[GFN1-xTB (tight binding)] c-titanium disulfide, -2.25% biaxial strain in the (110) plane: mean atomic volume = 18 Å^3/atom; vs observed: unstrained TiS2 (C2/m): volume = 39.12 Å³/atom (diffraction)
[PET-OMAD-S (machine-learned potential)] zinc-blende boron phosphide, -3.6% uniaxial strain along [001]: mean atomic volume = 11 Å^3/atom; vs observed: unstrained BP (F-43m): volume = 11.77 Å³/atom (diffraction)
[HISS] As4 Hg1 Sn2 Zn1 (I-4, No. 82): mean atomic volume = 26 Å^3/atom
[DFT (PBEsol)] WC-type vanadium nitride: mean atomic volume = 8 Å^3/atom; vs observed: VN (Fm-3m): volume = 8.82 Å³/atom (293 K, diffraction)
[hybrid DFT (HSE06)] Ba2 Co1 Ga1 (R3m, No. 160), +1% uniaxial strain along [11-20]: mean atomic volume = 36 Å^3/atom
[PET-OMat-S (machine-learned potential)] GaAlO3 (R3c): mean atomic volume = 9 Å^3/atom
[DFT (PBEsol)] TaVIr2O8 (Immm), +0.5% biaxial strain in the (001) plane: mean atomic volume = 11 Å^3/atom
[DFT (r2SCAN)] ZnAl2Te4 (P4/nbm): mean atomic volume = 30 Å^3/atom
[PET-OMat-S (machine-learned potential)] Ca6 S8 Zr1 (Fm-3m, No. 225): mean atomic volume = 24 Å^3/atom
[DFT (PBEsol)] Ge3 Pd1 Sr1 (I4mm, No. 107), at 5 GPa: mean atomic volume = 19 Å^3/atom
[MACE-MPA-0 (machine-learned potential)] N6 Ta4 Ti1 V1 (P-6, No. 174): mean atomic volume = 11 Å^3/atom
[hybrid DFT (HSE06)] RbNa2TeH (P4/mmm): mean atomic volume = 27 Å^3/atom